Computed values

Al2NP (P3m1) was studied in SCAN, where its volume equals 14.9 Å³ per atom.

Measurements on unstrained YAlO3 (P63/mmc) find a volume of 12.34 Å³/atom (diffraction). Within GGA-PBEsol, YAlO3 (R-3c) (uniaxial [0001] strain of -2.4%) is found to have a volume of 9.9 Å³ per atom.

Within PET-OMat-S (machine-learned potential), GeSi3C3Sn (Cm) ((100) in-plane biaxial strain of +0.5%) is found to have a volume of 14.1 Å³ per atom.

PdGe2 (Cmce) was studied in MACE-MPA-0 (machine-learned potential), where its volume equals 17.8 Å³ per atom.

HgBeS2 (P-6m2) was studied in rVV10, where its volume equals 20.3 Å³ per atom.

InF (Fm-3m) was studied in r2SCAN+rVV10, where its volume equals 20.1 Å³ per atom.

W5Mo2 (Fmmm) (+1.2% uniaxial strain along [010]) was studied in MACE-MPA-0 (machine-learned potential), where its volume equals 16.0 Å³ per atom.

In2MnSnTe4 (I-42m) ((001) in-plane biaxial strain of +0.8%) was studied in GGA-PBEsol, where its volume equals 29.4 Å³ per atom.